Compound, Space group, System, Functional, Remark, Highest zone-center phonon [cm⁻¹], measured
GeAsSe, -, free-standing 2D crystal, r²SCAN, without LO-TO splitting, 329, -
3R-MoSe2, -, -, PBE+D3(BJ), without LO-TO splitting, 346, "MoSe2 (bilayer, P63/mmc): highest zone-centre phonon 354 cm⁻¹ (few layers, 2 layers, 4 K, near-resonant Raman)"
InGaS2, R3m, -, PET-MAD-S 1.6+D3(BJ) (machine-learned potential), without LO-TO splitting, 331, -
Mn3PrC2, No. 191, -, PET-OMat-S (machine-learned potential), without LO-TO splitting, 517, -
SbAlP2, No. 160, -, PET-OMat-S (machine-learned potential), without LO-TO splitting, 464, -
GaBaGeH, No. 156, +4.5% biaxial strain in the (11-20) plane, PET-OMat-S (machine-learned potential), without LO-TO splitting, 1069, -
Al2PAs, Cm, -, GFN1-xTB (tight binding), without LO-TO splitting, 406, -
Al2AsSb, No. 115, -, vdW-DF-cx, without LO-TO splitting, 358, -
InTe, No. 194, on the lattice of InSe, PET-MAD-S 1.6+D3(BJ) (machine-learned potential), without LO-TO splitting, 246, -
Ru, -, -1.2% biaxial strain in the (11-20) plane, MACE-MPA-0 (machine-learned potential), without LO-TO splitting, 229, -
CsN3, No. 123, -, PET-OMAD-S (machine-learned potential), without LO-TO splitting, 2108, "CsN3 (I4/mcm): highest zone-centre phonon 2022 cm⁻¹ (azide antisymmetric stretch (nu3), infrared active)"
SnSiGe2, No. 156, -, r²SCAN, without LO-TO splitting, 385, -